Compound  Symmetry  System  Method  Remark  Result  experimental value
LuNbO4  P2/c  (001) surface, 5.2 Å film  DFT (PBE)  -  mean nearest-neighbour distance 1.921 Å; slab thickness between the outermost nuclei 4.522 Å; min. internuclear distance 1.842 Å  -
Ni2 Si1 Te1 Y2  R3m  -  PET-OMat-S+D3(BJ) (machine-learned potential)  -  heat of formation -0.83 eV atom⁻¹  -
Ge1 Hf1 O4  Cmmm  (100) slab, 9.7 Å film  DFT-LDA  -  theoretical minimum direct band gap 0.768 eV  -
reidite (ZrSiO4)  I41/a  -  DFT (PBE)  -  volume per atom 10.1 Å^3/atom  volume 10.09 Å³/atom (diffraction)
Mo1 S4 W1  R3m  neutral S vacancy (site 4 of 4), 24-atom cell  PBE+D3(BJ)  -  theoretical energy separation between the highest filled and lowest empty states 0.111 eV  -
Ga2AlAs3  Imm2  (100) surface, 10.2 Å film  DFT (PBE)  -  mean nearest-neighbour distance 2.470 Å; slab thickness between the outermost nuclei 8.606 Å; min. internuclear distance 2.443 Å  -
Mo2 S3 Te1  P3m1  neutral antisite Mo on the S sublattice (site 1 of 6), 36-atom cell  rev-vdW-DF2  doubtful: the moment doesn't fit the electron count, so bands are partly filled on this k-mesh  total magnetization of the cell 2.124 μB; largest local spin magnetic moment μ_spin 1.633 μB  -
Mg2 O3 Zn1  Immm  (001) slab, 9.1 Å film  DFT-LDA  -  CBM depth below vacuum 3.44 eV  -
Hf1 Ti1  C2/m  -  DFT (PBEsol)  -  volume per atom 19.2 Å^3/atom  -
Al1 N5 Sc4  I4/m  (110) slab, 14.7 Å film  DFT (PBEsol)  -  mean nearest-neighbour distance 2.107 Å; slab thickness between the outermost nuclei 13.51 Å; min. internuclear distance 1.980 Å  -
Ga1 In1 S3  R3c  (11-20) slab, 12.7 Å film  HSE06@PBE  -  theoretical minimum direct band gap 2.405 eV  bulk Ga1 In1 S3 (P61): band gap 2.73 eV (imaging spectroscopic ellipsometry)
C2 Nb1 Ta1  P4/mmm  (110) slab, 6.6 Å film  DFT-LDA  -  work function Φ 3.78 eV  -
C3 Ca1 Cd2 N6  C2/m  -  DFT (PBEsol)  -  theoretical energy gap 2.63 eV  -
alpha-ZrSi  Pnma  neutral Si interstitial, 32-atom cell  DFT (PBE)  -  average DOS within approximately ±0.4 eV of the Fermi level 0.364 states/eV per atom  -
ZrSi3O8  P3  -  HSE06@PBE  -  theoretical width of the largest electronic gap close to E_F 6.823 eV; theoretical energy separation between the highest filled and lowest empty states 6.823 eV  -
MnP-type NiSi  -  (001) slab, 5.5 Å film  vdW-DF-C09  -  average DOS within approximately ±0.2 eV of the Fermi level 0.567 states/eV per atom  -